We ran PBE on hexagonal Ba3BiP (No. 187) and found that its energy of formation is -0.80 eV per atom.
We ran PBE+D3(BJ) on hexagonal ordered AlSe0.25S0.75 (No. 187) and found that its mean electron mass is 0.53 electron masses.
When LiCuB2C2 (P-3m1) is calculated with HSE03, the calculated smallest direct gap is 1.769 eV.
When cubic CTa is calculated with PBE, the volume is 11.1 Å³ per atom. As measured, CTa (Fm-3m) has a volume of 11.04 Å³/atom (diffraction).
We ran PBEsol on ε-NTa (No. 189) (+0.8% [0001] uniaxial strain) and found that its volume is 11.3 Å³ per atom. In the lab, unstrained NTa (P-62m) shows a volume of 11.34 Å³/atom (diffraction).
We ran LDA on tetragonal Ba2O6SnZr (No. 123) (remark: doubtful: it includes the strain energy of another functional's geometry) and found that its energy of formation is -3.14 eV per atom.
We ran LDA on PbGe9 (Imm2) (remark: doubtful) and found that its density of states within about 0.2 eV of the Fermi level is 0.064 states/eV per atom.
When Pb6C5Ge (R3) is calculated with PBEsol, the density is 9.498 g/cm³, the mean distance to the nearest neighbour is 2.322 Å, the lattice constant a is 6.648 Å, the lattice constant c is 18.85 Å and the mean distance from the Pb site to its first shell of neighbours is 2.313 Å.
We ran SevenNet-l3i5 (machine-learned potential) on rhombohedral ordered Rb0.5Li0.5TaO3 (No. 155) and found that its lowest optical phonon at the zone centre (negative if imaginary) is -183.6 cm⁻¹.
We ran PBEsol on rhombohedral N2SiZn (No. 160) (biaxial ε∥ = +2.4%, (0001) plane) and found that its lattice constant a is 3.132 Å, its lattice constant c is 15.30 Å, its density is 4.655 g/cm³, its mean distance to the nearest neighbour is 1.795 Å, its shortest distance from Zn to its first shell of neighbours is 1.948 Å and its longest distance from Zn to its first shell of neighbours is 2.101 Å.
When trigonal ordered AgGaSe1.5Te0.5 (No. 156) is calculated with PBE+D3(BJ), the density of states within about 0.2 eV of the Fermi level is 0.349 states/eV per atom.
When orthorhombic CoF7FeK2 (No. 74) is calculated with PBE+U, the largest spin moment on one atom is 4.420 μB.
When orthorhombic ordered Ga0.5Al0.5P0.5Sb0.5 (No. 25) is calculated with SevenNet-0 (machine-learned potential), the bulk modulus is 59 GPa.
We ran PET-OMat-S (machine-learned potential) on Co2Pd2Mn (R3m) (remark: without LO-TO splitting) and found that its top optical phonon is 266 cm⁻¹.
We ran PBEsol on orthorhombic AgAlCd2S4 (No. 31) (biaxially strained by +3% in the (001) plane, cell otherwise fixed) and found that its mean distance to the nearest neighbour is 2.392 Å, its shortest distance from S to its first shell of neighbours is 2.286 Å and its longest distance from S to its first shell of neighbours is 2.616 Å.
We ran PBE on L12 Al3Hf and found that its bulk modulus is 104 GPa.
When MgSiSb2 (P3m1) is calculated with PBEsol, the lowest optical phonon at the zone centre (negative if imaginary) is 22.17 cm⁻¹.
We ran MACE-MPA-0 (machine-learned potential) on LiAgZn2 (Fm-3m) and found that its energy of formation is -0.18 eV per atom.
When hexagonal BN (No. 194) (initially NiAs-type) is calculated with vdW-DF-cx (remark: doubtful: it includes the strain energy of another functional's geometry), the energy relative to the Fmm2 structure is 1684 meV/atom.
When monoclinic ordered Al1.75In0.25NP (No. 8) is calculated with PBE, the shortest distance from P to its first shell of neighbours is 2.322 Å and the longest distance from P to its first shell of neighbours is 2.432 Å.
When tetragonal GeNiPt (No. 119) (biaxial ε∥ = -2.25%, (001) plane) is calculated with PBEsol, the density of states within about 0.2 eV of the Fermi level is 0.366 states/eV per atom and the mean Fermi velocity is 7.951 10⁵ m/s.
When orthorhombic ordered RuGe0.5Si0.5 (No. 31) (biaxial ε∥ = -0.5%, (001) plane) is calculated with LDA, the density of states within about 0.2 eV of the Fermi level is 0.707 states/eV per atom.
When rhombohedral CdCu2O5Zn2 (No. 160) is calculated with MACE-MPA-0 (machine-learned potential), the shear modulus (Hill average) is 24.49 GPa, the Young's modulus (Hill average) is 68.50 GPa, the elastic constant C11 is 156.2 GPa, the elastic constant C12 is 92.44 GPa, the elastic constant C13 is 82.16 GPa and the elastic constant C33 is 189.8 GPa.
When tetragonal ordered Hf0.5Ti0.5O2 (No. 141) (using the HfSiO4 cell parameters) is calculated with PBEsol, the calculated band gap is 4.01 eV. Experimentally, Hf0.5Ti0.5O2 (orthorhombic, Pbcn) has an optical gap of 3.42 eV (film, annealed, indirect allowed transition, XPS Hf:Ti 0.38:0.62, optical absorption).
We ran PBEsol on CoTa2O6 (P42/mnm) (+1.5% uniaxial strain along [100], other dimensions held) and found that its largest spin moment on one atom is 2.557 μB, its energy relative to the unstrained cell is 1.751 meV/atom and its uniaxial stress, positive in tension is 3.762 GPa.
We ran PBE+D3(BJ) on monoclinic Cd3SSe2 (No. 8) (remark: doubtful: it includes the strain energy of another functional's geometry) and found that its energy of formation is -0.59 eV per atom.
We ran SevenNet-0 (machine-learned potential) on Al2PSb (P-4m2) and found that its energy of formation is -0.35 eV per atom.
When hexagonal MoRu (No. 187) (biaxial ε∥ = +0.8%, (0001) plane) is calculated with LDA, the volume is 14.3 Å³ per atom.
When hexagonal Br2MoP2Re (No. 187) is calculated with LDA (VWN), the density of states within about 0.2 eV of the Fermi level is 0.629 states/eV per atom.
When Ta4N5 (I4/m) (+2% biaxial strain in the (110) plane, other dimensions held) is calculated with PBEsol, the calculated band gap is 0.00 eV.
When a sheet of Mo2S3Se (+2% biaxial strain in its plane) is calculated with PBE (remark: doubtful), the electron affinity is 4.69 eV.
When Pb2ZrHfO6 (Fm-3m) is calculated with HSE06, the calculated smallest direct gap is 3.489 eV.